Simulation summary

compound	space group	system	theory	remark	volume per atom [Å³ per atom]	experiment
Sr2ZrRuO6	P4/mbm	-	MACE-MPA-0 (machine-learned potential)	-	13.5	-
HfZrO4	P-4m2	+1.5% biaxial strain in the (001) plane	DFT-PBEsol	-	11.2	-
YNbO4	P21/c	ε_biax = -1% in the (100) plane	PET-OMAD-S (machine-learned potential)	-	12.8	unstrained YNbO4 (C2/c): volume 12.36 Å³/atom (diffraction)
Mn2NiAuAs2	R3m	-	DFT-PBE	-	17.5	-
rhombohedral Sb	R-3m	ε_biax = +2% in the (0001) plane	SCAN	-	30.6	unstrained Sb (R-3m): volume 30.14 Å³/atom (diffraction)
TiMo3S4Se4	Pmm2	-	rev-vdW-DF2	-	19.3	-
PbZrO3	Amm2	ε_biax = -1.6% in the (001) plane	LAK	-	14.9	unstrained PbZrO3 (Amm2): volume 14.36 Å³/atom (diffraction)
tetragonal SrRuO3	I4/mcm	ε_biax = +0.75% in the (001) plane	PET-OMat-S (machine-learned potential)	-	12.5	unstrained SrRuO3 (Pnma): volume 12.08 Å³/atom (diffraction)
ZrTi2Pb2Sn2	Fmmm	-	DFT (LDA)	doubtful: it relaxed to a cell whose proportions differ from the given one's by over 8%	20.9	-
TiSi3O8	R-3m	-	rigid-ion Morse (force field)	-	18.5	-
CrN	I4/mmm	at 10 GPa	MACE-MPA-0 (machine-learned potential)	-	8.2	CrN (Fm-3m) at ambient pressure: volume 8.92 Å³/atom (diffraction)
Ge2C	P3m1	-	DFT-PBE	-	15.5	-